{"formula": "stishovite (SiO₂)", "sg": "P4₂/mnm", "observed": "optical gap = 8.75 eV (single crystal, 290 K, optical absorption threshold)", "xc": "PBEsol", "computed band gap [eV]": 5.35}
{"formula": "Mg₃P₂", "sg": "P3̄m1", "observed": "Mg3P2 (Ia-3): band gap = 1.6 eV (approximate value)", "xc": "PBE", "computed band gap [eV]": 1.20}